| formula | space group | system | functional | remark | result | measured |
|---|---|---|---|---|---|---|
| Ga2BAs2Sb | Cm | - | DFT-PBE | doubtful | density of states within about 0.2 eV of the Fermi level 0.044 states/eV per atom | - |
| ordered In0.5Ga0.5S0.125Se0.875 | Pm | -1.2% strain applied along the [010] axis | CHGNet 0.3.0+D3(BJ) (machine-learned potential) | - | volume 25.6 Å³ per atom | - |
| Be2ZnF6 | C222 | +0.8% biaxial strain in the (001) plane | DFT-PBEsol | - | volume 15.1 Å³ per atom | - |
| Pt2GeNi | Pmn21 | - | r2SCAN+rVV10 | doubtful: it includes the strain energy of another functional's geometry | formation energy -0.18 eV per atom | - |
| InGaAlP3 | Cm | biaxial ε∥ = +1.6%, (100) plane | PBE0@PBE | - | theoretical smallest direct gap 2.852 eV | - |
| CsAgO | I4/mmm | biaxial ε∥ = -1%, (001) plane | DFT-PBE | - | energy relative to the unstrained cell 0.743 meV/atom; mean in-plane stress, positive in tension -0.431 GPa | - |
| MgZnO2 | Cm | - | WC | doubtful: it includes the strain energy of another functional's geometry | energy relative to the C2/m order -0.939 meV/atom | - |
| TaNbAsBi | Imm2 | - | DFT-PBE | - | density 11.35 g/cm³; mean distance to the nearest neighbour 2.695 Å; lattice constant a 3.620 Å; lattice constant b 3.653 Å; lattice constant c 12.34 Å; mean distance from the Bi site to its 6 nearest neighbours 2.864 Å | - |
| MnRuAs | P-62m | at a pressure of 1.5 GPa | DFT (LDA) | - | density of states within about 0.2 eV of the Fermi level 0.698 states/eV per atom; spin polarisation near the Fermi level -13.99 %; largest spin moment on one atom 3.261 μB | - |
| SnSi5Ge6 | Cm | +1.2% strain applied along the [100] axis | PET-OMAD-S (machine-learned potential) | - | volume 22.4 Å³ per atom | - |
| ThSi2 | Fm-3m | - | DFT (LDA) | - | formation energy 0.21 eV per atom | ThSi2 (phase not stated): formation enthalpy = -170.8 kJ/mol (298 K) |
| α-Cr | - | - | DFT-PBE | - | volume 11.6 Å³ per atom | volume = 11.99 Å³/atom (diffraction) |